DFT-r2SCAN run on PrH2 (Fm-3m) finished: unit-cell edge length a = 5.559 Å [measured: a = 5.515 Å]
B3LYP run on triclinic NbBr5 (niobium pentabromide) (P-1), using the r2SCAN-rVV10 relaxed structure (remark: it relaxed far from the starting structure) finished: calculated minimum direct energy gap = 2.86 eV
revPBE+D3 run on trirutile zinc tantalate finished: unit-cell edge length a = 4.766 Å, length of lattice vector c = 9.222 Å
PBE0 run on mixed-valence perovskite AuCl3Cs finished: calculated minimum direct energy gap = 2.58 eV
DFT-r2SCAN run on Fe2P-type palladium silicide finished: unit-cell edge length a = 6.472 Å, length of lattice vector c = 3.522 Å [measured: a = 6.528, c = 3.437 Å (Fe2P type)]
r²SCAN+D4 run on Ba2YCu3O7 (Pmmm) (remark: the same as without the splitting, since it is a metal in r²SCAN+D4) finished: highest zone-center phonon frequency with LO-TO splitting = 584 1/cm
DFT-r2SCAN run on orthorhombic H3O6RbSe2 (P2_12_12_1) finished: cohesive energy per atom = 3.58 eV atom⁻¹
rVV10 run on L12 FePd3 (Pm-3m) finished: formation enthalpy = -0.07 eV atom⁻¹ [measured: formation enthalpy = -63.99 kJ/mol (high-temperature direct synthesis calorimetry)]